* B3 beryllium sulfide: optB86b-vdW formation energy -1.17 eV/atom; vs experiment: formation enthalpy = -56.1 kcal/mol (298 K)
* Y₂Mo₄O₁₅ (space group No. 14): revPBE+D3 (remark: D3 may have made this false) volume 15.9 Å³/atom; vs experiment: volume = 15.79 Å³/atom (293 K, diffraction)
* cubic cesium hexabromostannate: SCAN volume 36.1 Å³/atom
* SrCu₂O₂ (space group No. 141): DFT (r2SCAN) lattice constant a 5.459 Å, lattice constant c 9.795 Å; vs experiment: a = 5.48 Å (single crystal, X-ray diffraction)
* Mn3B4 (space group Immm): HSEsol spin moment of Mn 2.90 μB; vs experiment: ordered moment = 0.44 μB (powder, for Mn, Mn at 4(g) site, neutron diffraction)
* chalcostibite copper antimony disulfide (space group No. 62): DFT (r2SCAN) lattice constant a 6.087 Å, lattice constant b 3.795 Å, lattice constant c 14.568 Å; vs experiment: a = 6.021, b = 3.802, c = 14.501 Å (orthorhombic chalcostibite, powder XRD, on the paper's own axes)
* BaCoF₄ (space group No. 36): HSE06+D3 volume 14.8 Å³/atom; vs experiment: volume = 15.11 Å³/atom (296 K, diffraction)
* cerium sesquioxide (Ce₂O₃) (space group No. 164): r2SCANh lattice constant a 3.870 Å, lattice constant c 6.072 Å; vs experiment: a = 3.892, c = 6.059 Å (trigonal A-type sesquioxide, 300 K, neutron powder diffraction)
* cubic lanthanum dihydride: BEEF-vdW, with its ensemble's spread formation energy -0.59 eV/atom; vs experiment: formation enthalpy = -49.6 kcal/mol (dissociation pressure)
* InF3 (space group R-3c): optB88-vdW theoretical band gap 4.11 eV; vs experiment: band gap = 8.2 eV
* zincblende mercury selenide (space group No. 216): BEEF-vdW (remark: without LO-TO splitting) highest zone-center phonon frequency 103 cm-1; vs experiment: highest zone-centre phonon = 133 cm⁻¹ (90 K, Raman scattering)
* alpha-BaZn2As2 (space group Pnma): r2SCAN+D4 theoretical least direct gap 0.52 eV